Simulation summary

Formula	Space group	System	Theory	Remark	Result	experiment
Pd2PtCu	P4/mmm	-	HSE	-	c13 150.9 GPa; c33 213.3 GPa; c44 75.12 GPa; Poisson's ratio (Hill) 0.379; longitudinal acoustic velocity (polycrystalline average) 4.244 km s⁻¹; transverse acoustic velocity v_T in polycrystalline form 1.873 km s⁻¹	-
15R-zinc(II) sulfide	R3m, #160	-	r²SCAN	-	density 4.131 g/cm3; mean distance to the closest neighbouring atom 2.334 Å; minimum first-shell distance around S 2.332 Å; distance from sulfur to the furthest atom in its first coordination sphere 2.338 Å	ZnS (phase not stated): density = 4.087 g/cm³ (298 K)
Ti2S	P63/mmc	-	optB88-vdW	without LO-TO splitting	highest optical phonon frequency at Γ 351 cm^-1	-
carbon dioxide (CO₂)	Pa3̄, #205	at 6 GPa	HSE06+D3	-	volume per atom 11.2 A^3/atom	CO2 (Pa-3) at ambient pressure: volume = 14.82 Å³/atom (150 K, diffraction)
BaSiTeO₆	P6̄c2, #188	-	GGA-PBEsol	-	volume per atom 13.9 A^3/atom	-
MoGeC₂	P3m1, #156	keeping the MoSiC₂ lattice	MS1	-	calculated bandgap 0.00 eV	-
K₂TiF₄Cl₂	C2/m, #12	-	HSE	-	density 2.485 g/cm3; mean distance to the closest neighbouring atom 2.184 Å; cell parameter a 12.19 Å; lattice parameter b 5.902 Å; unit-cell parameter c 5.077 Å; conventional unit-cell parameter β 92.99 degrees	-
ZrFe5O3	P31m	-	HSE	-	calculated bandgap 0.00 eV	-
Hf₈Pd	I4/mmm, #139	-	SG4	-	volume per atom 20.7 A^3/atom	-
InAl₄As₃P₂	Imm2, #44	-	TASK	-	electron effective mass m* 0.39 m_e	-
K₆Cu₂IBr₃	C2, #5	keeping the K₆Au₂IBr₃ lattice	r²SCAN	without LO-TO splitting	highest optical phonon frequency at Γ 138 cm^-1	-
Cu₃Sn₂S₂	R3̄m, #166	-	r²SCAN	-	density 6.560 g/cm3; mean distance to the closest neighbouring atom 2.439 Å; cell parameter a 5.630 Å; unit-cell parameter c 13.62 Å; average distance from the Cu site to its 2 nearest neighbors 2.293 Å	-